strontium fluorapatite (Sr5(PO4)3F): calculated and measured properties

### Lattice thermal conductivity at 300 K
| source | value | notes |
|---|---|---|
| r2SCAN | 1.4 W/(m K) | calculated |
| measured | 2 W/(m K) | thermal conductivity, undoped |

### Density
| source | value | notes |
|---|---|---|
| r2SCAN | 4.12 g/cm³ | calculated |
| measured | 4.09 g/cm³ | hexagonal, directly measured |
| measured | 4.132 g/cm³ | hexagonal, calculated from X-ray cell |
| measured | 4.19 g/cm³ | apatite, synthetic |

### Volume
| source | value | notes |
|---|---|---|
| r2SCAN | 14.23 Å³/atom | calculated |
| measured | 14.05 Å³/atom | diffraction |